Computed values

| crystal | symmetry | case | theory | calculated E_gap [eV] | measured |
|---|---|---|---|---|---|
| ZrNi₂Sn | P6₃/mmc, no. 194 | - | HISS | 0.00 | ZrNi2Sn (Heusler, Fm-3m): band gap 0 eV (a metal, no gap) |
| HfTe (112̄0) surface | P6̄m2, no. 187 | 11.1 Å film | DFT-LDA | 0.00 | - |
| Ca₂Pb₄Te₂Se₃S | Pmmm, no. 47 | - | r²SCAN-L | 1.14 | - |
| Ba2H2Br3Cl | Pm | - | GW (G0W0@HSE06) | 7.29 | - |
| SnZnO₂ (010) surface | Pm, no. 6 | 15.3 Å film | DFT (PBEsol) | 1.01 | - |
| BiInS₃ (001) surface | Pnma, no. 62 | 13.0 Å film | GW (G0W0@r²SCAN) | 2.87 | BiInS3 (Pnma): band gap 1.3 eV (film, 500 nm, optical absorption) |
| InGeTe₃ | P3̄1m, no. 162 | sheet, 2 layers | HSE12 | 1.57 | - |
| BaHfSe3 | Cmcm | - | HLE16 | 0.70 | - |
| Ca₂VO₄ | Pbam, no. 55 | - | DFT (PBEsol) | 0.20 | - |
| Mo3S2SeTe3 | Cm | sheet, 2 layers | HISS | 1.16 | - |
| Sc₅CuSe₅S₃ | Cm, no. 8 | - | HSE06 hybrid DFT | 1.93 | - |
| CaZn₆Ge₂ | P4/mmm, no. 123 | - | N12 | 0.00 | - |